Calculated properties

- MnRh2 in C2/m, on the lattice of MnPd2: DFT (PBEsol) (remark: without LO-TO splitting) maximum zone-center phonon frequency (no LO-TO splitting) 200 1/cm
- wurtzite CdTe in P6_3mc, +1% uniaxial strain along [0001], other dimensions held: DFT (PBEsol) (remark: without LO-TO splitting) maximum zone-center phonon frequency (no LO-TO splitting) 141 1/cm [observed: unstrained CdTe (F-43m): highest zone-centre phonon = 141 cm⁻¹ (Raman scattering)]
- Ni3Sn4 in C2/m, at 15 GPa: DFT (r2SCAN) (remark: without LO-TO splitting) maximum zone-center phonon frequency (no LO-TO splitting) 294 1/cm
- YMn2Ga2C in P4/mmm: MACE-MPA-0 (machine-learned potential) (remark: without LO-TO splitting) maximum zone-center phonon frequency (no LO-TO splitting) 480 1/cm
- CdAlGaSe3Te in P1, +3% biaxial strain in the (100) plane: DFT (PBEsol) (remark: without LO-TO splitting) maximum zone-center phonon frequency (no LO-TO splitting) 348 1/cm
- SrPtAl2Si in I4mm: DFT (PBEsol) (remark: without LO-TO splitting) maximum zone-center phonon frequency (no LO-TO splitting) 348 1/cm
- AgMn2GaSe4 in I-42m, on the lattice of AgCd2GaSe4: PET-OMat-S+D3(BJ) (machine-learned potential) (remark: without LO-TO splitting) maximum zone-center phonon frequency (no LO-TO splitting) 213 1/cm
- Mg2Zn2S3Se in Pm, +1.6% uniaxial strain along [010], other dimensions held: DFT (PBEsol) (remark: without LO-TO splitting) maximum zone-center phonon frequency (no LO-TO splitting) 346 1/cm
- SrSnS3 in R-3c: hybrid DFT (HSE06) (remark: without LO-TO splitting) maximum zone-center phonon frequency (no LO-TO splitting) 358 1/cm
- La2Ag4ZnIn3 in Amm2, +6.75% shear strain between [100] and [010]: PET-OMAD-S (machine-learned potential) (remark: without LO-TO splitting) maximum zone-center phonon frequency (no LO-TO splitting) 222 1/cm
- Mg5CdZn4Sn2 in I4/mmm, +2.4% biaxial strain in the (001) plane: DFT (PBEsol) (remark: without LO-TO splitting) maximum zone-center phonon frequency (no LO-TO splitting) 229 1/cm
- B2 CoFe: PET-OMat-S (machine-learned potential) (remark: without LO-TO splitting) maximum zone-center phonon frequency (no LO-TO splitting) 239 1/cm